| Compound | Space group | System | Functional | Result | observed |
|---|---|---|---|---|---|
| In$_{2}$Se | Pnnm | P = 2 GPa | r2SCAN | maximum first-shell bond length around selenium 3.134 Å; volume strain ε$_{V}$ -5.504 % | - |
| La2AsBr2 | P-3m1, No. 164 | - | SG4 | calculated bandgap 0.00 eV | - |
| Sn2CdBr6 | P-31m | - | HSEsol | calculated bandgap 2.89 eV | - |
| PdNi$_{5}$Te$_{6}$Se$_{2}$ | R3m | P = 2 GPa | PBEsol | atomic volume 20.1 Å³/atom | - |
| orthorhombic TaNi$_{3}$ | - | (001) in-plane biaxial strain of -0.5% | EAM (force field) | atomic volume 11.9 Å³/atom | unstrained TaNi3 (Pmmn): volume 12.22 Å³/atom (diffraction) |
| CaPb2Hf3O9 | Cmmm | - | r2SCAN | atomic volume 13.8 Å³/atom | - |
| As$_{2}$O$_{2}$Te | I4/mmm | - | LDA | D(E) averaged from about 0.2 eV below to about 0.2 eV above E$_{F}$ 0.134 states/eV per atom | - |
| Sn$_{3}$PbO$_{8}$ | Pm | - | HSE06 | calculated minimum direct energy gap 2.013 eV; median optical transition energy E$_{med}$ 9.145 eV | - |
| Cd4AsSe2I | Aem2 | - | r2SCAN | atomic volume 31.2 Å³/atom | - |
| AuInSTe | R3m | - | HSE06 | atomic volume 29.7 Å³/atom | - |
| Ba$_{2}$LaNbO$_{6}$ | C2/m | applied [010]–[100] shear of +1.5% | PET-OMat-S (machine-learned potential) | E$_{strained}$ − E$_{unstrained}$ 0.348 meV per atom; shear stress 0.454 GPa | - |
| HgZnTe$_{2}$ | P3m1 | - | vdW-DF2 | formation energy -0.21 eV per atom | - |